{"compound": "BaNiF4", "space_group": "Cmc21", "method": "HSE", "mean atomic volume [A^3/atom]": 14.9, "experiment": "volume = 14.59 Å³/atom (296 K, diffraction)"}
{"compound": "In4GeSb2Te", "space_group": "I-42m", "method": "r²SCAN+rVV10", "mean atomic volume [A^3/atom]": 33.5}
{"compound": "Zn3BeSe4", "space_group": "I-42m", "method": "r²SCAN", "mean atomic volume [A^3/atom]": 21.2}
{"compound": "Gd2Be2GeO7", "space_group": "P-421m", "method": "r²SCAN", "mean atomic volume [A^3/atom]": 11.2, "experiment": "volume = 11.29 Å³/atom (diffraction)"}
{"compound": "Ca3WO6", "space_group": "P21/c", "method": "r²SCAN", "mean atomic volume [A^3/atom]": 12.8, "experiment": "volume = 12.91 Å³/atom (diffraction)"}
{"compound": "CaMg3O4", "space_group": "Pm-3m", "method": "r²SCAN+rVV10", "mean atomic volume [A^3/atom]": 10.6}
{"compound": "PrAgGa", "space_group": "Imm2", "method": "r²SCAN", "mean atomic volume [A^3/atom]": 22.9}
{"compound": "Ca3SiBr2", "space_group": "Immm", "method": "r²SCAN+rVV10", "mean atomic volume [A^3/atom]": 28.4}
{"compound": "Sc6CdTe2", "space_group": "P-62m", "method": "r²SCAN+rVV10", "mean atomic volume [A^3/atom]": 22.8}
{"compound": "AgZn6InTe8", "space_group": "P-42m", "method": "r²SCAN+rVV10", "mean atomic volume [A^3/atom]": 29.4}
{"compound": "Ba24NiZr5O36", "space_group": "P-3", "method": "r²SCAN", "mean atomic volume [A^3/atom]": 18.2}
{"compound": "Ni7TiO16", "space_group": "P-3m1", "method": "r²SCAN+U+rVV10", "mean atomic volume [A^3/atom]": 9.9}